Simulation summary

GdFeO3-type barium zirconium sulfide | an optimally tuned hybrid with spin-orbit coupling | calculated band gap: 1.97 eV [experiment: band gap = 1.7 eV (distorted perovskite, powder, photoluminescence and diffuse reflectance)]
LiY2SbO6 (R3) | HSE06 hybrid DFT | calculated band gap: 5.69 eV
HfY$_2$O$_5$ (C2/c) | HSE06 hybrid DFT | calculated band gap: 5.23 eV
CuBiF$_8$ (P$\bar{1}$), NSP calculation | HSE06+D3 | calculated band gap: 3.08 eV
Ga$_5$Hg$_4$KSe$_6$S$_6$ (P1) | DD-r2SCANH with spin-orbit coupling | calculated band gap: 2.32 eV
BiPO4 (P21/m) | HSE06 hybrid DFT | calculated band gap: 5.23 eV [experiment: band gap = 4.54 eV (powder, diffuse reflectance)]
PbO (lead(II) oxide) (P4/ncc) | HSE06+D3 | calculated band gap: 2.71 eV [experiment: PbO (α-PbO litharge, tetragonal, P4/nmm): band gap = 1.92 eV]
Na2Ra3HgAs2S2 (P-3m1) | r2SCANh | calculated band gap: 1.75 eV